1. ZnRu2V [P4/mmm, #123], -0.5% uniaxial strain along [110]: r²SCAN atomic volume 13.3 Å³ per atom
2. PdZr2Si2 [Immm, #71]: GGA-PBEsol atomic volume 16.6 Å³ per atom
3. Pt2AuCu2 [C2/m]: GGA-PBEsol atomic volume 14.1 Å³ per atom
4. AlV4C2P [P-6m2, #187]: HSE atomic volume 11.2 Å³ per atom
5. ordered Mg0.2Cd0.2Hg0.6O [P1, #1]: r²SCAN atomic volume 15.9 Å³ per atom
6. InAsS3 [Cmc2_1, #36]: r2SCAN+D3(BJ) atomic volume 21.7 Å³ per atom
7. ordered Mo0.5W0.5O2 [P4/mmm, #123]: GGA-PBEsol atomic volume 9.8 Å³ per atom
8. SnAg2MgTe4 [I-4, #82]: WC atomic volume 33.4 Å³ per atom
9. ZrCs2Cl6 [P-3m1, #164], +0.5% uniaxial strain along [1-100]: vdW-DF-cx atomic volume 30.1 Å³ per atom; vs expt.: unstrained ZrCs2Cl6 (Fm-3m): volume = 31.31 Å³/atom (diffraction)
10. Nb5Ni [Cmmm], -1% biaxial strain in the (001) plane: GGA-PBEsol atomic volume 16.2 Å³ per atom; vs expt.: unstrained Nb5Ni (Fd-3m): volume = 16.44 Å³/atom (diffraction)
11. WZ GaAs, -3% biaxial strain in the (11-20) plane: PET-OMAD-S+D3(BJ) (machine-learned potential) atomic volume 21.2 Å³ per atom; vs expt.: unstrained GaAs (F-43m): volume = 22.59 Å³/atom (diffraction)
12. Bi2GaBaLi [I-4m2, #119]: GGA-PBEsol atomic volume 29.1 Å³ per atom
13. Nb2Ag [C2/m]: r²SCAN atomic volume 17.6 Å³ per atom
14. galena (PbS) [Fm-3m, #225]: r2SCAN+SOC atomic volume 26.3 Å³ per atom; vs expt.: volume = 26.06 Å³/atom (250 K, diffraction)
15. ZnGa2SiAs4 [I-42m], +2% biaxial strain in the (100) plane: r²SCAN atomic volume 22.6 Å³ per atom
16. ordered VNi2Al1.5Ga1.5 [I4/mmm, #139]: r²SCAN atomic volume 12.5 Å³ per atom
17. Ti3C [Immm]: SevenNet-0 (machine-learned potential) atomic volume 14.4 Å³ per atom
18. B4P3N [Imm2, #44]: r2SCAN+rVV10 atomic volume 14.7 Å³ per atom
19. TiGeO4 [F-43m, #216]: PET-OMAD-S (machine-learned potential) atomic volume 22.6 Å³ per atom
20. InHf5 [P-62m, #189]: mBEEF atomic volume 21.3 Å³ per atom
21. GaNi4La [Cmmm, #65]: SG4 atomic volume 14.3 Å³ per atom
22. HgCdSTe [P3m1]: r2SCANh atomic volume 30.1 Å³ per atom
23. fluorite CaF2: r2SCAN+D4 atomic volume 13.3 Å³ per atom; vs expt.: volume = 13.50 Å³/atom (100 K, diffraction)
24. Nb2PtS4Se2 [P3m1]: LDA atomic volume 18.9 Å³ per atom
25. ordered SbSi0.75Ge0.25S [I-42m, #121]: r2SCAN+rVV10 atomic volume 20.8 Å³ per atom
26. ordered Ba0.5Ca0.5As [P-6m2, #187], +1% uniaxial strain along [1-100]: HSE atomic volume 31.6 Å³ per atom
27. Al2GaAs3 [Imm2, #44], at 1 GPa: PET-OMat-S (machine-learned potential) atomic volume 23.3 Å³ per atom
28. GeSi10C [P3m1, #156], -0.75% biaxial strain in the (11-20) plane: r²SCAN atomic volume 18.5 Å³ per atom
29. Ni2MgSb [Immm, #71]: MACE-MPA-0 (machine-learned potential) atomic volume 14.9 Å³ per atom; vs expt.: Ni2MgSb (Fm-3m): volume = 13.84 Å³/atom (diffraction)
30. AlRu3Nb2 [Cmmm, #65]: GGA-PBEsol atomic volume 14.7 Å³ per atom
31. Al2GaHf [P4/mmm, #123]: optB88-vdW atomic volume 17.2 Å³ per atom
32. Mg2Au2Y [I4/mmm, #139]: HSE atomic volume 21.5 Å³ per atom